First-principles data

crystal	symmetry	case	functional	computed Eg [eV]	measured
trigonal Zn2PCl	#156	+1.5% isotropic strain within the (0001) plane	hybrid DFT (HSE06)	0.48	-
CdSiO3	C2/m	at 6 GPa	PBE0@PBE	4.08	CdSiO3 (P21/c) at ambient pressure: band gap 5.1 eV (powder, 10 K, synchrotron UV-VUV luminescence excitation edge)
rhombohedral CoRh	#166	under 1.5 GPa pressure	rSCAN	0.00	-
monoclinic CoPtB2	#11	using the FeCoB2 cell parameters	PW91	0.00	-